According to DFT-LDA, K3Na5S4 (P-43m) has a formation energy per atom of -1.13 eV per atom.
At the MACE-MPA-0 (machine-learned potential) level, GeIrRuSi (P4mm) shows a C11 of 403.3 GPa, a C12 of 173.4 GPa, a C13 of 217.1 GPa, a C33 of 233.1 GPa and a C44 of -87.32 GPa.
According to DFT (PBE), rhombohedral lithium metaniobate (R3c) (under an applied pressure of 16 GPa) (remark: doubtful) has a harmonic average of the effective mass of holes over crystal directions of 1.713 m_e.
According to LDA (VWN), Al₂InN₃ (P3m1) has a calculated bandgap energy of 1.24 eV.
At the DFT (PBEsol) level, Li3Sb (Fm-3m) (+1.8% shear strain between [001] and [110]) shows a frequency of the lowest Γ-point optical mode (negative values denote imaginary frequencies) of 171.2 1/cm.
At the DFT (PBE) level, AlCNW (P3m1) shows a density of states N(E) averaged over approximately EF ± 0.2 eV of 0.247 states/eV per atom and a Fermi velocity averaged over the Fermi surface of 3.939 10⁵ m/s.
According to PBE+D4, fcc calcium metal (Fm3̄m) (-1% (111) biaxial strain) has an in-plane ρλ product of 12.09 10⁻¹⁶ Ω m² and a c-axis resistivity–mean free path product of 12.97 10⁻¹⁶ Ω m².
At the PET-OMAD-S (machine-learned potential) level, inverse perovskite InLu₃N shows an incompressibility of 97 GPa.
When unstrained LiO (P63/mmc) is measured, the optical gap is 3.0 eV (powder, 295 K, UV/Vis diffuse reflectance). At the PBE+D4 level, hexagonal dilithium peroxide (+3% (112̄0) biaxial strain) shows a calculated bandgap energy of 2.09 eV.
At the DFT (PBEsol) level, Ga₂PSb (R3̄m) shows a calculated bandgap energy of 0.00 eV.
When unstrained CaC2 (P-1) is measured, the volume is 16.32 Å³/atom (diffraction). At the PW91 level, calcium dicarbide-I (I4/mmm) (uniaxial strain ∥ [110]: -3%) shows a volume per atom of 15.7 Å³/atom.
At the GW (G0W0@PBE) level, Se₂TlY (R3̄m) shows a calculated bandgap energy of 1.81 eV.